Calculated properties

AgCuIn2Se4 [I-42m] / B1WC / calculated band gap 0.6 eV; vs measured: AgCuIn2Se4 (alloy, I-42d): band gap = 1.09 eV (film, 300 K, optical transmission)
As1 In4 N1 P1 Sb1 [Cm] / HSE / calculated band gap 0.0 eV
WMo3S8 [P-6m2] / HISS / calculated band gap 1.4 eV
CuAgZnSiSTe3 [P1] / rMGGAC / calculated band gap 1.0 eV
Pb2 S3 Sn1 [Immm], ε<sub>biax</sub> = +0.5% in the (010) plane / HSE / calculated band gap 0.4 eV
As5 Ga1 Sc4 [Imm2] / GGA-PBEsol / calculated band gap 1.1 eV
SiC [I212121], +1% biaxial strain in the (001) plane / HSE / calculated band gap 0.2 eV; vs measured: unstrained SiC (4H, P63mc): band gap = 3.2 eV (298 K)
F1 Gd1 O1 [R-3m] / r²SCANh (remark: doubtful: the step to a band edge, which was taken from another method's bands, may not hold here) / calculated band gap 6.0 eV